Calculated properties

PET-MAD-S 1.6 (machine-learned potential) predicts that β-Sn3N4 has a modulus of rigidity (Hill average) of 32.63 GPa, an isotropic Young's modulus in the Voigt–Reuss–Hill (VRH) scheme of 89.52 GPa, a stiffness matrix element C11 of 148.7 GPa, a stiffness matrix element C12 of 107.8 GPa, a stiffness matrix element C13 of 71.79 GPa and a stiffness matrix element C33 of 257.4 GPa. As measured, Sn3N4 (γ, spinel, Fd-3m) has a shear modulus of 64 GPa (nanoindentation).
PBE predicts that InGa2Sb3 (P6_3mc) has a modulus of rigidity (Hill average) of 23.09 GPa, an isotropic Young's modulus in the Voigt–Reuss–Hill (VRH) scheme of 58.33 GPa, a stiffness matrix element C11 of 72.75 GPa, a stiffness matrix element C12 of 27.68 GPa, a stiffness matrix element C13 of 19.70 GPa and a stiffness matrix element C33 of 89.50 GPa.
PET-MAD-S 1.6 (machine-learned potential) predicts that rocksalt CdSe has a modulus of rigidity (Hill average) of 30.32 GPa, an isotropic Young's modulus in the Voigt–Reuss–Hill (VRH) scheme of 78.45 GPa, a stiffness matrix element C11 of 110.9 GPa, a stiffness matrix element C12 of 39.69 GPa, a stiffness matrix element C44 of 27.24 GPa and a Poisson's ratio (Hill) of 0.294. In experiments on CdSe (P63mc), the shear modulus is 15.3 GPa, the Young's modulus is 42 GPa and the Poisson's ratio is 0.37.
PET-OMAD-S (machine-learned potential) gives ScTi3N4 (Pm-3m) a modulus of rigidity (Hill average) of 180.5 GPa, an isotropic Young's modulus in the Voigt–Reuss–Hill (VRH) scheme of 434.5 GPa, a stiffness matrix element C11 of 549.4 GPa, a stiffness matrix element C12 of 91.58 GPa, a stiffness matrix element C44 of 153.9 GPa and a Poisson's ratio (Hill) of 0.203.
MACE-MPA-0 (machine-learned potential) gives Ag2ReMoO6 (R-3) a modulus of rigidity (Hill average) of 59.48 GPa, an isotropic Young's modulus in the Voigt–Reuss–Hill (VRH) scheme of 157.6 GPa, a stiffness matrix element C11 of 239.1 GPa, a stiffness matrix element C12 of 108.7 GPa, a stiffness matrix element C13 of 113.5 GPa and a stiffness matrix element C33 of 205.4 GPa.
PET-OMat-S (machine-learned potential) gives AlNbC2 (P3m1) a modulus of rigidity (Hill average) of 57.23 GPa, an isotropic Young's modulus in the Voigt–Reuss–Hill (VRH) scheme of 155.5 GPa, a stiffness matrix element C11 of 274.9 GPa, a stiffness matrix element C12 of 208.7 GPa, a stiffness matrix element C13 of 106.7 GPa and a stiffness matrix element C33 of 272.9 GPa.
GFN1-xTB (tight binding) predicts that B1 GaP has a modulus of rigidity (Hill average) of 36.09 GPa, an isotropic Young's modulus in the Voigt–Reuss–Hill (VRH) scheme of 94.18 GPa, an energy difference ΔE with respect to the zincblende phase of 353.1 meV per atom, a Poisson's ratio (Hill) of 0.305, a longitudinal wave velocity of the polycrystalline aggregate of 5.356 km/s and a polycrystalline transverse sound velocity of 2.837 km/s. In experiments on GaP (F-43m), the shear modulus is 56.5 GPa, the Young's modulus is 140 GPa, the Poisson's ratio is 0.244 (isotropic average of measured elastic constants), the longitudinal speed of sound is 6.3 km/s and the transverse speed of sound is 3.75 km/s.
PET-OMat-S (machine-learned potential) gives Cu5NiSn2 (Amm2) a modulus of rigidity (Hill average) of 42.06 GPa and an isotropic Young's modulus in the Voigt–Reuss–Hill (VRH) scheme of 112.3 GPa.